Computed values

cubic aluminum nitride [F-43m] was studied in MEAM (force field), where its average volume per atom equals 10.4 Å³ per atom. In experiments on AlN (P63mc), the volume is 10.43 Å³/atom (diffraction).
orthorhombic GeHf3O8 [Immm] was studied in DFT (PBEsol), where its average volume per atom equals 11.8 Å³ per atom.